{"compound": "ScRh3Co3P4", "space_group": "No. 6", "system": "-2.4% uniaxial deformation along [010]", "method": "PET-OMat-S (machine-learned potential)", "volume [Å³ per atom]": 12.7}
{"compound": "MgAgAs-type TiPtGe", "method": "DFT (PBEsol)", "volume [Å³ per atom]": 17.3}
{"compound": "Pb3HgSe4", "space_group": "No. 166", "method": "GFN1-xTB (tight binding)", "volume [Å³ per atom]": 25.2}
{"compound": "Al2AsN", "space_group": "No. 8", "method": "DFT (PBEsol)", "volume [Å³ per atom]": 15.4}
{"compound": "Ca3Ag3AsP2", "space_group": "No. 190", "method": "r2SCAN+D3(BJ)-ATM", "volume [Å³ per atom]": 20.1}
{"compound": "NaLiCo2O4", "space_group": "No. 25", "system": "-2.4% uniaxial deformation along [001]", "method": "DFT (PBEsol)", "volume [Å³ per atom]": 9.3}
{"compound": "L12 Ni3Ge", "space_group": "Pm-3m", "system": "at 4 GPa", "method": "DFT (PBEsol)", "volume [Å³ per atom]": 10.8}
{"compound": "rocksalt NaCl", "space_group": "No. 225", "method": "PBE+D3(BJ)", "volume [Å³ per atom]": 22.0, "observed": "volume 22.43 Å³/atom (298 K, diffraction)"}
{"compound": "Ge2Si3C3Sn2", "space_group": "No. 156", "method": "rev-vdW-DF2", "volume [Å³ per atom]": 16.9}
{"compound": "Te", "space_group": "No. 221", "system": "starting from the R-3m structure", "method": "DFT (LDA)", "volume [Å³ per atom]": 31.4, "observed": "Te (P3121): volume 33.99 Å³/atom (diffraction)"}
{"compound": "Dy5Eu3CoGa3", "space_group": "No. 186", "method": "PBE+U", "volume [Å³ per atom]": 26.9}
{"compound": "TaW2N3", "space_group": "No. 12", "system": "external pressure of 7.5 GPa", "method": "PET-MAD-S 1.6 (machine-learned potential)", "volume [Å³ per atom]": 10.3}
{"compound": "YSc2N3", "space_group": "Immm", "system": "at 4 GPa", "method": "PET-OMAD-S (machine-learned potential)", "volume [Å³ per atom]": 12.0}
{"compound": "SbTaS4", "space_group": "No. 8", "system": "external pressure of 4.5 GPa", "method": "PBE+D3(BJ)", "volume [Å³ per atom]": 19.4}
{"compound": "Na3As-type Rb3As", "space_group": "No. 194", "system": "+2% (0001) biaxial strain", "method": "PBEsol+D3", "volume [Å³ per atom]": 42.0}
{"compound": "cubic HfO2", "space_group": "No. 225", "system": "external pressure of 3 GPa", "method": "DFT (PBE)", "volume [Å³ per atom]": 10.8, "observed": "HfO2 (Fm-3m) at ambient pressure: volume 11.15 Å³/atom (diffraction)"}
{"compound": "In2Al2As2SbP", "space_group": "Pm", "system": "-2% biaxial strain in the (100) plane", "method": "DFT (PBE)", "volume [Å³ per atom]": 26.6}
{"compound": "MoReS2Te2", "space_group": "No. 156", "system": "-0.8% uniaxial deformation along [0001]", "method": "PBE+D3(BJ)", "volume [Å³ per atom]": 19.9}
{"compound": "Pt5InP", "space_group": "No. 123", "method": "PET-OMAD-S (machine-learned potential)", "volume [Å³ per atom]": 15.5}
{"compound": "InB3N4", "space_group": "No. 44", "method": "r2SCAN+D3(BJ)", "volume [Å³ per atom]": 11.4}
{"compound": "Fe8PtNi3", "space_group": "No. 164", "method": "SevenNet-0 (machine-learned potential)", "volume [Å³ per atom]": 11.9}
{"compound": "BaSrHfSnO6", "space_group": "F-43m", "method": "TPSS", "volume [Å³ per atom]": 14.2}
{"compound": "Ni2SeO", "space_group": "No. 123", "system": "external pressure of 7.5 GPa", "method": "PET-OMat-S (machine-learned potential)", "volume [Å³ per atom]": 12.9}
{"compound": "TaNbN2", "space_group": "No. 44", "system": "-2% (100) biaxial strain", "method": "PET-OMAD-S (machine-learned potential)", "volume [Å³ per atom]": 10.4}
{"compound": "InGaSe3", "space_group": "C2/m", "method": "DFT (PBEsol)", "volume [Å³ per atom]": 24.4}
{"compound": "K2PbSnF6", "space_group": "No. 123", "method": "DFT (PBEsol)", "volume [Å³ per atom]": 20.9}
{"compound": "CaPdOS", "space_group": "Pmmm", "method": "MACE-MPA-0 (machine-learned potential)", "volume [Å³ per atom]": 17.5}
{"compound": "AlGa3O6", "space_group": "No. 146", "system": "+1% (0001) biaxial strain", "method": "DFT (PBE)", "volume [Å³ per atom]": 9.9}
{"compound": "L11 PtAg", "method": "SevenNet-0 (machine-learned potential)", "volume [Å³ per atom]": 16.5}
{"compound": "LuFe2Pb2", "space_group": "No. 139", "method": "DFT (PBEsol)", "volume [Å³ per atom]": 20.4}
{"compound": "CaF2-type CoSi2", "method": "PET-OMat-S (machine-learned potential)", "volume [Å³ per atom]": 12.8, "observed": "volume 12.87 Å³/atom (diffraction)"}
{"compound": "WSiC2", "space_group": "No. 156", "method": "DFT (PBEsol)", "volume [Å³ per atom]": 11.5}